[r²SCAN+rVV10] AgAlP₂Se₆ (P312): V/N = 23.9 Å³/atom
[r2SCAN] BaCaTi₂O₆ (Amm2): V/N = 12.7 Å³/atom
[PBEsol] Nd2CoGe2 (C2/m): V/N = 20.8 Å³/atom
[r²SCAN+rVV10] (H₃O)₄HfNbF₁₂ (P1̄): V/N = 10.0 Å³/atom
[r²SCAN+rVV10] In₂BiSb (I4̄2d): V/N = 36.2 Å³/atom
[r2SCAN] Al₈As₇N (F4̄3m): V/N = 20.9 Å³/atom
[r2SCAN] Y₄CoSe₃ (P2/c): V/N = 24.2 Å³/atom
[r2SCAN] Tl₃TaS₄ (I4̄3m): V/N = 29.1 Å³/atom; vs observed: volume = 28.20 Å³/atom (diffraction)
[r2SCAN] Pd3Au2 (P21/m): V/N = 16.0 Å³/atom
[r²SCAN+rVV10] CdZn₂Se₃ (Cc): V/N = 24.3 Å³/atom
[r2SCAN] ErZr2Sn (Cmcm): V/N = 25.3 Å³/atom
[HSE06] ordered Ga₀.₈₇₅Al₀.₁₂₅As (F4̄3m): V/N = 22.9 Å³/atom